First-principles data

DFT-PBEsol predicts that a Sb substitutional on As in In<sub>3</sub>P<sub>2</sub>As (space group I-4m2) (substitution level 1/5) has a lattice constant a of 4.224 angstrom, a unit-cell parameter c of 17.94 angstrom, an average bond length at the dopant site (4 nearest neighbors) of 2.755 angstrom and a ΔV<sub>atom</sub>/V<sub>atom</sub> of 1.409 %.
HSE06@PBE predicts that the neutral S self-interstitial in RbLuS<sub>2</sub> (space group R-3m) (28-atom supercell) has a calculated largest gap near E<sub>F</sub> of 3.379 eV and a calculated gap between the highest occupied and lowest unoccupied levels of 3.379 eV. When RbLuS2 (R-3m) is measured, the band gap is 4.0 eV (doped, band edge in photoluminescence excitation).
DFT-PBE predicts that Al<sub>2</sub>CS(11-20) (space group R3m) (film thickness 8.6 Å) has a VBM depth below vacuum of 4.61 eV.
DFT-PBE gives AgAl<sub>5</sub>(100) (space group C2/m) (film thickness 21.2 Å) a surface formation energy of 0.83 J/m^2.
PBE+D4 gives a (010) thin film of CdAs (around 8 angstroms thick, outermost arsenic swapped out for antimony) an EA of 3.72 eV.
DFT-PBE predicts that MgS(10-10) (space group P6<sub>3</sub>mc) (film thickness 10.5 Å) has a VBM depth below vacuum of 4.31 eV.
r2SCAN+rVV10 gives a two-dimensional structure of HfZrS<sub>4</sub> (space group C2/m) (1 layer thick) an EA of 5.27 eV.
AM05 predicts that a (10-10) thin film of PtCrSb<sub>2</sub> (ca. 7 Å thick) has an electron work function of 4.63 eV.
SCAN predicts that a neutral As vacancy (next to 1 Al and 3 In) in InGa<sub>2</sub>Al<sub>2</sub>As<sub>5</sub> (space group Cm) (30-atom supercell, referenced to the pure elements) (remark: doubtful: it includes the strain energy of another functional's geometry) has an energy of formation of 2.35 eV.
DFT-r2SCAN gives LiGe<sub>2</sub>N<sub>3</sub>(110) (space group Cmc2<sub>1</sub>) (film thickness 14.3 Å) a surface formation energy of 1.52 J/m^2.
DFT-PBEsol predicts that BaMgSi (space group P4/nmm) has an E<sub>form</sub> of -0.44 eV atom⁻¹.
DFT-PBE predicts that a neutral C-on-Si antisite in SiC (space group Imm2) (biaxially strained by +2.25% in the (110) plane, supercell of 32 atoms, silicon-rich) has an energy of formation of 4.36 eV.
r2SCAN+rVV10 predicts that rhombohedral LiNbO<sub>3</sub> (space group R3c) has a mean atomic volume of 10.5 Å³/atom. As measured, it has a volume of 10.61 Å³/atom (293 K, diffraction).
rSCAN gives a two-dimensional structure of PbSnBr<sub>4</sub> a VBM depth below vacuum of 6.74 eV.
DFT-PBE predicts that a neutral N vacancy (site 5 of 7) in Hf7ZrCN7 (space group P1) (32-atom cell, from the pure elements) (remark: doubtful: it includes the strain energy of another functional's geometry) has an energy of formation of 3.55 eV.
DFT-r2SCAN gives a neutral Ge vacancy in Si<sub>2</sub>GeN<sub>4</sub> (space group P2<sub>1</sub>/m) (28-atom supercell) (remark: doubtful) a largest single-site spin moment (m<sub>max</sub>) of 0.641 μB.
WC predicts that AuCuSb(010) (space group Pmm2) (film thickness 6.3 Å) has an electron work function of 4.60 eV.
DFT-PBE predicts that NiIn<sub>4</sub>(110) (space group Ccce) (film thickness 8.3 Å) has a calculated energy gap of 0.00 eV.
B3LYP predicts that orthorhombic perovskite LaScO<sub>3</sub>(100) (film thickness 11.5 Å) has an EA of 1.53 eV.
GFN1-xTB (tight binding) gives Cr substituting for Mo in NbMoS2Se2 (space group P-6m2) (1 in 4) (remark: doubtful: it relaxed to a cell whose proportions differ from the given one's by over 8%) a density of electronic states g(E) within roughly 0.4 eV on either side of the Fermi level of 0.726 states/eV per atom.
DFT-HSE06 gives a (110) film of GaP (about 8 Å thick, with Sb for the outermost P) an EA of 3.71 eV.
DFT-PBE gives TiCu (space group Amm2) a density of electronic states g(E) within roughly 0.4 eV on either side of the Fermi level of 1.022 states/eV per atom.
DFT-PBEsol gives the (010) surface of La2FeO2S2 (space group C2/m) (5.8 Å film) a surface formation energy of 0.94 J/m^2.
DFT (LDA) predicts that ZnSe(110) (film thickness 10.0 Å) has an EA of 4.24 eV. When it is measured, the electron affinity is 4.12 eV ((110) face, photoemission ionisation energy minus band gap).